Simulation summary

MS1 predicts that Ruddlesden-Popper Ba₂O₄Sn (space group I4/mmm, #139) has a mean atomic volume of 16.6 Å³ per atom. In experiments on Ba2O4Sn (I4/mmm), the volume is 16.17 Å³/atom (diffraction). PET-OMAD-S (machine-learned potential) predicts that SrSnTe2 (space group Cm) has a mean atomic volume of 34.0 Å³ per atom. DFT-PBEsol predicts that Ba₂CuZn (space group R3m, #160) has a mean atomic volume of 35.4 Å³ per atom. DFT-HSE06 gives Hf2Ni (space group I4/mcm) a mean atomic volume of 18.0 Å³ per atom. Experimentally, it has a volume of 17.95 Å³/atom (diffraction). GFN1-xTB (tight binding) gives fluorite-type CoSi2 (space group Fm-3m) (-1% biaxial strain in the (111) plane) a mean atomic volume of 13.6 Å³ per atom. In experiments on unstrained CoSi2 (Fm-3m), the volume is 12.87 Å³/atom (diffraction). DFT-r2SCAN predicts that BaGe₂ (space group P-3m1, #164) has a mean atomic volume of 27.9 Å³ per atom. In the lab, BaGe2 (I41/amd) shows a volume of 27.93 Å³/atom (diffraction). r²SCAN-L gives GeHf (space group Cmcm, #63) a mean atomic volume of 18.2 Å³ per atom. DFT (LDA) gives Al₂GaN₃ (space group I4/mmm, #139) a mean atomic volume of 8.5 Å³ per atom. LAK predicts that Ta2N (space group P-31m) has a mean atomic volume of 13.7 Å³ per atom. DFT-r2SCAN predicts that SrCaAuBi (space group F-43m) has a mean atomic volume of 29.4 Å³ per atom. MACE-MPA-0 (machine-learned potential) predicts that CaGe (space group Cmcm, #63) (-1.5% equibiaxial strain in (001)) has a mean atomic volume of 24.4 Å³ per atom. DFT-r2SCAN predicts that CsH₂IS (space group Pmma, #51) has a mean atomic volume of 35.3 Å³ per atom. DFT-r2SCAN predicts that Ag₃GaLa₂ (space group Cm, #8) has a mean atomic volume of 24.0 Å³ per atom. MACE-MPA-0 (machine-learned potential) gives TaNbTi2C2 (space group P3m1) a mean atomic volume of 13.5 Å³ per atom. MS0 predicts that As₂In₃N (space group P3m1, #156) (-1% equibiaxial strain in (10-10)) has a mean atomic volume of 23.7 Å³ per atom. DFT-PBEsol predicts that Ag₂SbTi (space group P4/mmm, #123) has a mean atomic volume of 17.9 Å³ per atom. DFT-PBEsol predicts that AlN₃Sc₂ (space group Pmmm, #47) has a mean atomic volume of 10.4 Å³ per atom. DFT-PBEsol predicts that HfPdCuIn (space group F-43m) has a mean atomic volume of 16.5 Å³ per atom. DFT-r2SCAN predicts that Li2LaBiSe3S (space group Pm) has a mean atomic volume of 24.7 Å³ per atom. DFT (LDA) gives BeSe₃Te₂Zn₄ (space group Imm2, #44) a mean atomic volume of 22.7 Å³ per atom. optB88-vdW predicts that S₂Te₂TiW (space group P-6m2, #187) (-2% [11-20] uniaxial strain) has a mean atomic volume of 22.4 Å³ per atom. SOGGA gives LiSrP (space group P4/nmm) a mean atomic volume of 21.0 Å³ per atom. SevenNet-l3i5 (machine-learned potential) gives Na₂S₅ (space group C2/m, #12) a mean atomic volume of 22.4 Å³ per atom. Measurements on Na2S5 (Pnma) find a volume of 23.19 Å³/atom (diffraction). PET-OMAD-S (machine-learned potential) gives HgLi₄P₂ (space group R-3m, #166) a mean atomic volume of 18.4 Å³ per atom. r²SCAN+SOC predicts that Ge₂PbSi₅ (space group R3m, #160) has a mean atomic volume of 22.8 Å³ per atom. r²SCAN+SOC gives AgIIn₂S₃ (space group Cm, #8) a mean atomic volume of 28.4 Å³ per atom. DFT-r2SCAN gives NaAlSnS4 (space group I-4) a mean atomic volume of 25.9 Å³ per atom. r²SCAN-L gives chalcopyrite AsGa₂Sb a mean atomic volume of 25.8 Å³ per atom. r²SCAN0 gives Ag₂O₃ (space group Fdd2, #43) a mean atomic volume of 12.3 Å³ per atom. Experiment gives Ag2O3 (Fdd2) a volume of 12.36 Å³/atom (diffraction). DFT-r2SCAN gives Al₂Ga₄PSb₅ (space group P3m1, #156) a mean atomic volume of 27.6 Å³ per atom. DFT (LDA) predicts that CuAl2Se4 (space group I-42m) has a mean atomic volume of 22.4 Å³ per atom. vdW-DF3-opt2 predicts that AgBa₂O₄ (space group I4/mmm, #139) has a mean atomic volume of 16.3 Å³ per atom.